DFT results

Calculations on HfNbTi2Si4 (#47) (at 7.5 gigapascals) with RPBE yield a density of states within about 0.2 eV of the Fermi level of 0.539 states/eV per atom.
Calculations on an isolated sheet of PtTe2 with MS2 yield an electron affinity of 4.07 eV.
With r²SCAN, we obtain for SiGe5N8 (I-4) (+1% biaxial strain in the (001) plane) a mean electron mass of 0.24 m_e.
With PBE, we obtain for Ta2NbCrN4 (#156) (remark: doubtful) a density of states within about 0.2 eV of the Fermi level of 0.537 states/eV per atom.
With rev-vdW-DF2, we obtain for MoVS4 (P-6m2) a density of states within about 0.2 eV of the Fermi level of 0.331 states/eV per atom, a spin polarisation near the Fermi level of -34.23 % and a largest spin moment on one atom of 0.678 μB.
With PBE, we obtain for VPtS4 (#10) a density of states within about 0.2 eV of the Fermi level of 0.416 states/eV per atom, a spin polarisation near the Fermi level of 76.03 % and a largest spin moment on one atom of 1.115 μB.
With r²SCAN, we obtain for ZrTaSiGe (#25) (remark: doubtful: it includes the strain energy of another functional's geometry) an energy of formation of -0.35 eV/atom.
Calculations on ordered Sc0.4In0.4Al0.2N (#160) ((0001) in-plane biaxial strain of +1.6%) with PBEsol yield a hole mass (harmonic mean over directions) of 0.608 m_e, an energy relative to the unstrained cell of 7.786 meV/atom and a mean in-plane stress, positive in tension of 7.029 GPa.
Calculations on Hf2TiN3 (#10) with PBEsol yield a computed band gap of 0.00 eV.
With LDA, we obtain for Sn4Ge2Se3Te3 (#10) (at 2 gigapascals) a volume of 25.6 Å³/atom.
Calculations on a sheet of Fe2OTe with PBEsol (remark: doubtful: the cells may differ in a second way, such as a distortion that only some of them made, so their differences needn't come from the stated change) yield a work function of 4.56 eV.
Calculations on ordered Ba0.5Sr0.5Zr0.5Ti0.5O3 (#25) (uniaxially strained by -1.6% along [001]) with PBEsol yield a hole mass (harmonic mean over directions) of 1.294 m_e, an energy relative to the unstrained cell of 2.653 meV/atom and a uniaxial stress, positive in tension of -3.987 GPa.
Calculations on Ga5AlP6 (Cm) (+4.5% biaxial strain in the (001) plane, other dimensions held) with PBEsol yield a mean distance to the nearest neighbour of 2.405 Å, a shortest distance from Ga to its first shell of neighbours of 2.389 Å and a longest distance from Ga to its first shell of neighbours of 2.448 Å.
With SevenNet-0 (machine-learned potential), we obtain for Nb2CTi (#166) a shear modulus (Hill average) of 36.73 GPa, a Young's modulus (Hill average) of 102.9 GPa, an elastic constant C11 of 263.2 GPa, an elastic constant C12 of 145.6 GPa, an elastic constant C13 of 127.0 GPa and an elastic constant C33 of 230.5 GPa.
Calculations on ordered Hf0.25Zr0.25Ti0.5N (#8) (uniaxially strained by -1.5% along [010]) with PBEsol yield a volume of 10.5 Å³/atom.
With LDA, we obtain for Ag2Cu3AuSn2 (#6) ((001) in-plane biaxial strain of +1%) a lattice constant a of 5.001 Å, a lattice constant b of 4.502 Å, a lattice constant c of 5.602 Å, a density of 11.07 g/cm³, a mean distance to the nearest neighbour of 2.719 Å and a shortest distance from Cu to its first shell of neighbours of 2.672 Å.
With rev-vdW-DF2, we obtain for NaCl-type TlI a bulk modulus of 17 GPa. When TlI (Cmcm) is measured, the bulk modulus is 17.1 GPa.
With SevenNet-l3i5 (machine-learned potential), we obtain for K2SeO (P63mc) (remark: doubtful: it relaxed to a cell whose proportions differ from the given one's by over 8%) a lowest optical phonon at the zone centre (negative if imaginary) of -65.21 cm⁻¹.
Calculations on Pb3SiC2 (P3m1) with r²SCAN+rVV10 yield an energy of formation of 0.57 eV/atom.
With PBE+U, we obtain for Li5FeF8 (#65) a net moment of 0.36 μB/atom.
With GFN1-xTB (tight binding), we obtain for ordered W0.25Mo0.75S2 (#187) ((0001) in-plane biaxial strain of +1%) (remark: doubtful: it relaxed to a cell whose proportions differ from the given one's by over 8%) a hole mass (harmonic mean over directions) of 0.835 m_e, an energy relative to the unstrained cell of 2.145 meV/atom and a mean in-plane stress, positive in tension of 1.935 GPa.
With PBE+D3(BJ), we obtain for ordered Ta0.5Nb0.5S1.5Se0.5 (#156) a volume of 19.4 Å³/atom.
With LDA, we obtain for ordered ZnS0.5Se0.5 (#156) a computed band gap of 1.50 eV.
With r²SCAN, we obtain for Ba2H3NO6 (#189) a volume of 13.2 Å³/atom. When it is measured, the volume is 13.09 Å³/atom (150 K, diffraction).